DFT results

orthorhombic CsNaAu2F8 in Imm2 | PET-MAD-S 1.6 (machine-learned potential) (remark: without LO-TO splitting) | maximum zone-center phonon frequency (no LO-TO splitting): 604 1/cm
L12 Pt3Cd, under biaxial strain of +0.8% in the (001) plane | HSE06 hybrid DFT | calculated E_gap: 0.0 eV
cubic ordered ScAl0.5In0.5 in Fm-3m | DFT-LDA | volume per atom: 20 Å3/atom
rhombohedral strontium monosilicide (SrSi) in R-3m, same cell size and shape as SrAl | r2SCAN meta-GGA (remark: doubtful) | c-axis unscreened plasma energy: 1.380 eV
orthorhombic Li2SnSSe2 in Imm2 | DFT (PBEsol) | speed of sound (shear waves, polycrystal): 1.390 km s⁻¹ | θ_D from the mean sound velocity: 162.7 K
AuPt2 in P-3m1 | DFT (PBEsol) (remark: without LO-TO splitting) | maximum zone-center phonon frequency (no LO-TO splitting): 160 1/cm
Hg2Pb2TeSe3 in Fmm2 | r2SCAN meta-GGA | volumetric mass density: 6.815 g cm⁻³ | avg. NN distance r_NN: 2.778 Å | unit-cell edge length a: 9.050 Å | lattice constant b: 9.391 Å | c-axis lattice parameter: 13.53 Å | average distance from Se to its 4 nearest neighbors: 2.828 Å
cubic Ti5Pt3 in Im-3m | r2SCAN meta-GGA | density of states N(E) averaged over approximately E_F ± 0.2 eV: 0.887 states/eV per atom
NbVRe2 in Fm-3m | MACE-MPA-0 (machine-learned potential) | Hill-averaged shear modulus G_H: 129.6 GPa | VRH Young's modulus: 342.8 GPa | C11: 562.3 GPa | C12: 200.6 GPa | C44: 103.5 GPa | ν_H: 0.322
monoclinic LiTaNb2O8 in Cm | optB86b-vdW (remark: doubtful: it includes the strain energy of another functional's geometry) | formation energy from the elements: -2.7 eV per atom
rhombohedral ZnPbAs2 in R3m | PET-OMat-S (machine-learned potential) | formation energy from the elements: 0.0 eV per atom
germanium-III, under biaxial strain of +3% in the (001) plane | HSE06 hybrid DFT | volume per atom: 22 Å3/atom; vs lab value: unstrained Ge (P43212): volume = 20.45 Å³/atom (diffraction)